Computed values

orthorhombic ReTiBa2O6 [#51] was studied in r2SCAN+U, where its largest atomic magnetic moment equals 1.13 μB, its saturation magnetisation μ_0M_s equals 0.00 T and its energy gain of the FM state over the most stable alternative spin configuration equals -392.4 meV per magnetic atom.

monoclinic V2NiO6 [#15] was studied in r2SCAN+U (remark: the magnetic order is undecided), where its largest atomic magnetic moment equals 1.69 μB, its saturation magnetisation μ_0M_s equals 0.20 T and its energy gain of the FM state over the most stable alternative spin configuration equals 0.0 meV per magnetic atom.

SrCo2AsN [Cmcm] was studied in r2SCAN, where its largest atomic magnetic moment equals 1.43 μB, its saturation magnetisation μ_0M_s equals 0.00 T, its spin polarization ratio at the Fermi energy (absolute value) equals 0.0 % and its energy gain of the FM state over the most stable alternative spin configuration equals -122 meV per magnetic atom.

Within PBE, monoclinic NiP2O6 [#5] is found to have a largest atomic magnetic moment of 1.55 μB, a saturation magnetisation μ_0M_s of 0.00 T and an energy gain of the FM state over the most stable alternative spin configuration of -4 meV per magnetic atom.

tetragonal Fe2MgCe2 [#127] was studied in r2SCAN, where its largest atomic magnetic moment equals 2.58 μB, its saturation magnetisation μ_0M_s equals 0.19 T and its spin polarization ratio at the Fermi energy (absolute value) equals 42 %.

Within r2SCAN, Li2MnOS [I212121] is found to have a largest atomic magnetic moment of 3.86 μB, a saturation magnetisation μ_0M_s of 0.00 T and an energy gain of the FM state over the most stable alternative spin configuration of -206.3 meV per magnetic atom.

Within r2SCAN+U, tetragonal Mo2RbF6 [#119] is found to have a largest atomic magnetic moment of 2.29 μB, a saturation magnetisation μ_0M_s of 0.00 T and an energy gain of the FM state over the most stable alternative spin configuration of -44 meV per magnetic atom.

tetragonal Fe2Sr7O10 [#139] was studied in r2SCAN+U, where its largest atomic magnetic moment equals 3.73 μB, its saturation magnetisation μ_0M_s equals 0.00 T and its energy gain of the FM state over the most stable alternative spin configuration equals -248 meV per magnetic atom.

Within PBE, monoclinic PdNaF4 [#14] is found to have a largest atomic magnetic moment of 0.13 μB, a saturation magnetisation μ_0M_s of 0.00 T and a spin polarization ratio at the Fermi energy (absolute value) of 0.0 %.

cubic ordered Cs0.5Rb0.5TcI3 [#225] was studied in r2SCAN+rVV10, where its largest atomic magnetic moment equals 3.62 μB, its saturation magnetisation μ_0M_s equals 0.00 T and its energy gain of the FM state over the most stable alternative spin configuration equals -261 meV per magnetic atom.

Within PBE, RbGd2F7 [Cmcm] is found to have a largest atomic magnetic moment of 6.82 μB, a saturation magnetisation μ_0M_s of 0.00 T and an energy gain of the FM state over the most stable alternative spin configuration of 0.0 meV per magnetic atom.

Within r2SCAN+U, zircon-type CrLuO4 is found to have a largest atomic magnetic moment of 0.81 μB, a saturation magnetisation μ_0M_s of 0.15 T and an energy gain of the FM state over the most stable alternative spin configuration of 6 meV per magnetic atom.

CsFeS2 [Immm] was studied in r2SCAN, where its largest atomic magnetic moment equals 3.27 μB and its saturation magnetisation μ_0M_s equals 0.00 T.

Within r2SCAN+U+rVV10, cubic Mn2Ge3O8 [#212] is found to have a largest atomic magnetic moment of 4.04 μB, a saturation magnetisation μ_0M_s of 0.00 T and an energy gain of the FM state over the most stable alternative spin configuration of -29 meV per magnetic atom.

hexagonal VRbCl3 [#194] was studied in r2SCAN, where its largest atomic magnetic moment equals 2.38 μB, its saturation magnetisation μ_0M_s equals 0.00 T and its energy gain of the FM state over the most stable alternative spin configuration equals -154.7 meV per magnetic atom. Measurements on it find an ordered moment of 2.3 μB (for V, extrapolated to 0 K).

cubic MnCo2Se4 [#227] was studied in r2SCAN, where its largest atomic magnetic moment equals 4.03 μB, its saturation magnetisation μ_0M_s equals 0.00 T and its energy gain of the FM state over the most stable alternative spin configuration equals -54.9 meV per magnetic atom.

triclinic Hg2NaF7 [#1] was studied in r2SCAN (remark: the magnetic order is undecided), where its largest atomic magnetic moment equals 0.20 μB, its saturation magnetisation μ_0M_s equals 0.06 T, its spin polarization ratio at the Fermi energy (absolute value) equals 39 % and its energy gain of the FM state over the most stable alternative spin configuration equals 0.0 meV per magnetic atom.

Within r2SCAN+U+rVV10, rhombohedral NiYO3 [#148] is found to have a largest atomic magnetic moment of 1.46 μB, a saturation magnetisation μ_0M_s of 0.22 T and an energy gain of the FM state over the most stable alternative spin configuration of 28 meV per magnetic atom. As measured, NiYO3 (monoclinic distorted perovskite, insulating state, P21/c) has an ordered moment of 0.7 μB (powder, for Ni).

Within r2SCAN, tetragonal MoVO5 [#85] is found to have a largest atomic magnetic moment of 0.61 μB, a saturation magnetisation μ_0M_s of 0.00 T and an energy gain of the FM state over the most stable alternative spin configuration of -28 meV per magnetic atom. As measured, MoVO5 (P4/n) has an ordered moment of 0.41 μB (for V, 2 K, neutron powder diffraction).

monoclinic Cr2Y2C3 [#12] was studied in r2SCAN, where its largest atomic magnetic moment equals 0.78 μB, its saturation magnetisation μ_0M_s equals 0.00 T, its spin polarization ratio at the Fermi energy (absolute value) equals 0.0 % and its energy gain of the FM state over the most stable alternative spin configuration equals -8.6 meV per magnetic atom.

KNi4Se3 [P4/mmm] was studied in r2SCAN, where its largest atomic magnetic moment equals 0.07 μB, its saturation magnetisation μ_0M_s equals 0.03 T and its spin polarization ratio at the Fermi energy (absolute value) equals 2 %.

cubic HgGd [#221] was studied in PBE, where its largest atomic magnetic moment equals 7.13 μB, its saturation magnetisation μ_0M_s equals 1.62 T, its spin polarization ratio at the Fermi energy (absolute value) equals 35 % and its energy gain of the FM state over the most stable alternative spin configuration equals 14 meV per magnetic atom.

Within r2SCAN, double perovskite FeCoLa2O6 [#148] is found to have a largest atomic magnetic moment of 3.76 μB, a saturation magnetisation μ_0M_s of 0.51 T and an energy gain of the FM state over the most stable alternative spin configuration of 11 meV per magnetic atom.

Within r2SCAN, hexagonal GaIn2MnO6 [#187] is found to have a largest atomic magnetic moment of 3.12 μB and a saturation magnetisation μ_0M_s of 0.00 T.

tetragonal IrCuBa2O6 [#87] was studied in r2SCAN, where its largest atomic magnetic moment equals 1.09 μB, its saturation magnetisation μ_0M_s equals 0.00 T and its energy gain of the FM state over the most stable alternative spin configuration equals -17 meV per magnetic atom.

orthorhombic CoMnRbH5 [#74] was studied in r2SCAN, where its largest atomic magnetic moment equals 3.50 μB, its saturation magnetisation μ_0M_s equals 0.00 T and its energy gain of the FM state over the most stable alternative spin configuration equals -17 meV per magnetic atom.

Cs3FeO(PO4) [Ama2] was studied in r2SCAN+U, where its largest atomic magnetic moment equals 3.23 μB, its saturation magnetisation μ_0M_s equals 0.00 T and its energy gain of the FM state over the most stable alternative spin configuration equals -57 meV per magnetic atom.

Within r2SCAN, hexagonal Co9Fe8Y2 [#191] is found to have a largest atomic magnetic moment of 3.09 μB, a saturation magnetisation μ_0M_s of 1.69 T, a spin polarization ratio at the Fermi energy (absolute value) of 38 % and an energy gain of the FM state over the most stable alternative spin configuration of 119 meV per magnetic atom.

Within r2SCAN+U, rhombohedral CoTeO3 [#148] is found to have a largest atomic magnetic moment of 2.61 μB, a saturation magnetisation μ_0M_s of 0.00 T and an energy gain of the FM state over the most stable alternative spin configuration of -5 meV per magnetic atom.

tetragonal MnCu2Cl4 [#82] was studied in r2SCAN+U, where its largest atomic magnetic moment equals 4.34 μB, its saturation magnetisation μ_0M_s equals 0.00 T and its energy gain of the FM state over the most stable alternative spin configuration equals -1 meV per magnetic atom.

Within r2SCAN, orthorhombic VMg2O3 [#44] is found to have a largest atomic magnetic moment of 2.07 μB, a saturation magnetisation μ_0M_s of 0.00 T and an energy gain of the FM state over the most stable alternative spin configuration of -393 meV per magnetic atom.

Within r2SCAN, hexagonal Co6YLuB4 [#191] is found to have a largest atomic magnetic moment of 0.59 μB, a saturation magnetisation μ_0M_s of 0.05 T, a spin polarization ratio at the Fermi energy (absolute value) of 5 % and an energy gain of the FM state over the most stable alternative spin configuration of -9 meV per magnetic atom.